First-principles data

Formula & Symmetry & Case & experimental value & Functional & Result \\
\hline
AuBi & P2₁/m, #11 & - & - & GGA-PBEsol & density of states N(E) averaged over approximately E_F ± 0.2 eV 0.394 states/eV per atom; average v_F 10.12 10⁵ m/s \\
YCo₅ & P6/mmm, #191 & uniaxial strain ∥ [112̄0]: +2%, transverse dimensions constant & unstrained YCo5 (P6/mmm): ordered moment 1.72 μB (for Co, polarized neutron diffraction) & GGA-PBEsol & density of states N(E) averaged over approximately E_F ± 0.2 eV 1.594 states/eV per atom; near-E_F spin polarization -77.82 %; maximum local spin moment 1.490 μ_B; uniaxial stress (+ tensile, − compressive) 4.281 GPa \\